DFT results

formula; symmetry; measured; method; remark; result
rubidium phosphide (Rb3P); P63/mmc; -; MACE-MPA-0 (machine-learned potential); -; "polycrystalline shear modulus in the Voigt-Reuss-Hill approximation 6.40 GPa; Young's modulus E in the Hill approximation 16.61 GPa; single-crystal elastic constant C11 27.82 GPa; single-crystal elastic constant C12 15.51 GPa; single-crystal elastic constant C13 4.96 GPa; single-crystal elastic constant C33 21.39 GPa"
ordered Mo0.5W2.5RuCN; C2; -; PET-OMat-S (machine-learned potential); -; "polycrystalline shear modulus in the Voigt-Reuss-Hill approximation 129.1 GPa; Young's modulus E in the Hill approximation 339.1 GPa; Γ-point frequency of the computational cell's topmost phonon branch 745.1 cm-1; ΔE_mix vs. Imm2 Mo3RuCN and Imm2 W3RuCN 0.528 meV per atom; ν_VRH 0.314; longitudinal wave speed cL in a polycrystal 5.792 km/s"
monoclinic gallium(III) oxide; -; shear modulus 88 GPa (β, 298 K, Voigt average of measured single-crystal stiffnesses), Young's modulus 228 GPa (β, 298 K, Voigt average of measured single-crystal stiffnesses), Poisson's ratio 0.31 (single crystal, resonant ultrasound spectroscopy), Debye temperature 738 K; DFT (PBEsol); -; "polycrystalline shear modulus in the Voigt-Reuss-Hill approximation 72.68 GPa; Young's modulus E in the Hill approximation 190.7 GPa; ν_VRH 0.312; longitudinal wave speed cL in a polycrystal 6.726 km/s; transverse elastic wave velocity in the polycrystal 3.514 km/s; elastic-constant Debye temperature TD 533.2 K"
PbSn2S3; P-3m1; -; DFT (r2SCAN); -; "polycrystalline shear modulus in the Voigt-Reuss-Hill approximation 33.02 GPa; Young's modulus E in the Hill approximation 83.15 GPa; single-crystal elastic constant C11 98.90 GPa; single-crystal elastic constant C12 29.86 GPa; single-crystal elastic constant C13 43.50 GPa; single-crystal elastic constant C33 85.92 GPa"
MgSn2As2; Cmc21; -; DFT (PBEsol); -; "polycrystalline shear modulus in the Voigt-Reuss-Hill approximation 14.51 GPa; Young's modulus E in the Hill approximation 39.34 GPa; ν_VRH 0.355; longitudinal wave speed cL in a polycrystal 3.377 km/s; transverse elastic wave velocity in the polycrystal 1.600 km/s; elastic-constant Debye temperature TD 185.5 K"
YGaGe2; P4/mmm; -; MACE-MPA-0 (machine-learned potential); -; "polycrystalline shear modulus in the Voigt-Reuss-Hill approximation 22.19 GPa; Young's modulus E in the Hill approximation 60.27 GPa; single-crystal elastic constant C11 92.36 GPa; single-crystal elastic constant C12 68.50 GPa; single-crystal elastic constant C13 56.66 GPa; single-crystal elastic constant C33 91.58 GPa"
Cd5HgTe6; P31m; -; Stillinger-Weber (force field); -; "polycrystalline shear modulus in the Voigt-Reuss-Hill approximation 18.95 GPa; Young's modulus E in the Hill approximation 49.51 GPa; Γ-point frequency of the computational cell's topmost phonon branch 201.3 cm-1; ΔE_mix vs. P63mc CdTe and P63mc HgTe 0.009 meV per atom; ν_VRH 0.306; longitudinal wave speed cL in a polycrystal 3.300 km/s"
ordered YW0.5Mo0.5; P4mm; -; PET-OMat-S (machine-learned potential); -; "polycrystalline shear modulus in the Voigt-Reuss-Hill approximation 33.58 GPa; Young's modulus E in the Hill approximation 87.52 GPa; single-crystal elastic constant C11 182.0 GPa; single-crystal elastic constant C12 43.83 GPa; single-crystal elastic constant C13 36.88 GPa; single-crystal elastic constant C33 98.09 GPa"
ordered Ba2GeSe0.5S3.5; P1; -; PET-OMat-S (machine-learned potential); -; "polycrystalline shear modulus in the Voigt-Reuss-Hill approximation 11.55 GPa; Young's modulus E in the Hill approximation 30.04 GPa; ν_VRH 0.300; longitudinal wave speed cL in a polycrystal 3.173 km/s; transverse elastic wave velocity in the polycrystal 1.696 km/s; elastic-constant Debye temperature TD 182.6 K"
TaMoVCrC2; P4mm; -; MACE-MPA-0 (machine-learned potential); -; "polycrystalline shear modulus in the Voigt-Reuss-Hill approximation 147.3 GPa; Young's modulus E in the Hill approximation 379.3 GPa; single-crystal elastic constant C11 512.0 GPa; single-crystal elastic constant C12 272.3 GPa; single-crystal elastic constant C13 139.7 GPa; single-crystal elastic constant C33 556.5 GPa"
Pt3In4; R-3m; -; MACE-MPA-0 (machine-learned potential); doubtful: the cell is unstable against strain in DFT; "polycrystalline shear modulus in the Voigt-Reuss-Hill approximation 18.76 GPa; Young's modulus E in the Hill approximation 53.09 GPa; single-crystal elastic constant C11 143.7 GPa; single-crystal elastic constant C12 96.23 GPa; single-crystal elastic constant C13 78.63 GPa; single-crystal elastic constant C33 144.3 GPa"
RuSbAs; Pmn21; -; PET-OMat-S (machine-learned potential); -; "polycrystalline shear modulus in the Voigt-Reuss-Hill approximation 77.95 GPa; Young's modulus E in the Hill approximation 193.9 GPa; ν_VRH 0.244; longitudinal wave speed cL in a polycrystal 5.210 km/s; transverse elastic wave velocity in the polycrystal 3.033 km/s; elastic-constant Debye temperature TD 372.5 K"